DFT results

## monoclinic TaMo3S6Se2 (Pm)
SCAN results
remark: doubtful: the average over energy may be far from the value at the Fermi level itself, and can even change the other way
average DOS within approximately ±0.4 eV of the Fermi level: 0.242 states/eV per atom

## Bi2O2S (I4/mmm)
PBEsol results
a: 3.819 Å
c lattice constant: 11.91 Å
mass density: 9.216 g/cm³
average nearest-neighbour interatomic distance: 2.479 Å
shortest interatomic distance: 2.302 Å

## orthorhombic potassium iron sulfide KFe2S3 (Cmcm)
PBEsol results
remark: doubtful
average DOS within approximately ±0.4 eV of the Fermi level: 0.599 states/eV per atom

## NbC (niobium monocarbide), (001)-oriented film, ~11 Å thick, outermost Nb replaced by Mo
WC results
average DOS within approximately ±0.2 eV of the Fermi level: 0.520 states/eV per atom

## anti-CdI2-type dititanium oxide (10-10) surface, 12.9 Å slab
optB86b-vdW results
average DOS within approximately ±0.2 eV of the Fermi level: 1.053 states/eV per atom

## α-magnesium hydride (001) surface (P42/mnm), 13.5 Å slab
PBEsol results
conduction band minimum below the vacuum level: 2.14 eV

## zinc-blende GaAs (F-43m), (110) surface, 6.0 Å film
PBEsol+D3(BJ) results
remark: doubtful: it includes the strain energy of another functional's geometry
γ_surf: 1.00 J m-2
measured: surface energy = 0.86 J/m² (zinc-blende, (110) face)

## monoclinic cobalt nickel silicide CoNiSi4 (C2/m)
PBEsol results
a: 12.51 Å
b lattice parameter: 3.769 Å
c lattice constant: 6.536 Å
mass density: 5.036 g/cm³
average nearest-neighbour interatomic distance: 2.293 Å
conventional unit cell angle β: 100.1 degrees

## trigonal magnesium zinc oxide MgZn2O3 (P3m1), In atom occupying a Mg lattice site (site 1 of 2), 1 out of 6
PBE results
calculated widest gap in the density of states around E_F: 0.686 eV
calculated energy separation between the highest filled and lowest empty states: 0.000 eV
measured: MgZn2O3 (alloy, P63mc): band gap = 3.99 eV (film, optical transmission)

## TaTiSi2 (Cmmm)
PBE results
E_form: -0.37 eV/atom

## rhombohedral ordered Ga0.5Al0.5Sb (11-20) surface (R3m), 8.6 Å slab
LDA results
average nearest-neighbour interatomic distance: 2.626 Å
film thickness (nucleus to nucleus): 7.133 Å
shortest interatomic distance: 2.604 Å

## trigonal Ga2NAs (P3m1)
MACE-MPA-0 (machine-learned potential) results
atomic volume: 17.3 A^3/atom